Simulation summary

Q: What does SG4 give for an isolated sheet of HfBiTe (two monolayers stacked with a 180° twist, tellurium above bismuth)?
A: The DOS near E_F (about ±0.2 eV) is 0.463 states/eV per atom.

Q: What does GGA-PBEsol give for tetragonal LaAg2In2 (I4/mmm)?
A: The heat of formation is -0.3 eV per atom.

Q: What does SevenNet-0 (machine-learned potential) give for K2ZnCdF6 (P4/mmm) (2 + 2 superlattice)?
A: The heat of formation is -2.5 eV per atom.

Task: estimate the r²SCAN result for tetragonal LaWN2 (P4/mmm).
Answer: lattice parameter a 4.036 Å, c lattice constant 3.540 Å, density 10.10 g/cm³, mean nearest-neighbour distance 2.185 Å and average distance from W to its 4 nearest neighbors 2.018 Å

Q: What does GGA-PBEsol give for orthorhombic nickel monosilicide (NiSi) (Pmmn)?
A: The lattice parameter a is 2.964 Å, the lattice parameter b is 3.264 Å, the c lattice constant is 4.673 Å, the density is 6.376 g/cm³, the mean nearest-neighbour distance is 2.333 Å and the average distance from Ni to its 10 nearest neighbors is 2.474 Å.
In the lab, it shows a = 3.027 Å (powder XRD, on the paper's own axes). In the lab, NiSi (B31 (MnP type), Pnma) shows a density of 5.86 g/cm³.

Task: estimate the rVV10 result for trigonal TaNbS4 (P-3m1) (SL with (m, n) = (1, 1)).
Answer: DOS near E_F (about ±0.4 eV) 0.524 states/eV per atom, Hill-averaged shear modulus G_H 30.42 GPa, E_VRH 75.22 GPa, elastic stiffness constant C11 152.7 GPa, elastic stiffness constant C12 33.17 GPa and elastic stiffness constant C13 15.30 GPa

Task: estimate the GGA-PBEsol result for B2 VRu (Pm-3m).
Answer: heat of formation -0.2 eV per atom

Q: What does GGA-PBEsol give for orthorhombic La4Pd4CuAg (Pmmm) (SL with (m, n) = (1, 1))?
A: The V/N is 23 Å³/atom.

Task: estimate the rev-vdW-DF2 result for Cr3Si-type V3Pt (remark: doubtful: it includes the strain energy of another functional's geometry).
Answer: heat of formation -0.5 eV per atom

Task: estimate the r²SCAN result for cubic HfNi4Hg (F-43m).
Answer: V/N 13 Å³/atom

Task: estimate the HSE result for orthorhombic AgSbTe (Pnma) (remark: doubtful: it includes the strain energy of another functional's geometry).
Answer: heat of formation -0.1 eV per atom

Q: What does HSE give for tetragonal RbCuC2 (P42/mmc)?
A: The density is 2.764 g/cm³, the mean nearest-neighbour distance is 1.913 Å, the lattice parameter a is 4.942 Å, the c lattice constant is 8.511 Å and the average distance from Rb to its 8 nearest neighbors is 3.320 Å.
In the lab, it shows a = 4.918 Å (X-ray powder diffraction).

Task: estimate the optB88-vdW result for tetragonal V2Cu2AlIn (P4mm) (SL with (m, n) = (1, 1)) (remark: doubtful: it includes the strain energy of another functional's geometry).
Answer: heat of formation 0.0 eV per atom

Q: What does rSCAN give for tetragonal ScTiGe (P4/nmm)?
A: The heat of formation is -0.8 eV per atom.

Task: estimate the revM11 result for trigonal LiScS2 (P3m1).
Answer: median optical excitation energy 12.19 eV

Task: estimate the GGA-PBEsol result for monoclinic AuInGeSe2S2 (C2) (SL with (m, n) = (1, 1)).
Answer: average distance from Se to its 3 nearest neighbors 2.534 Å and average distance from S to its 3 nearest neighbors 2.405 Å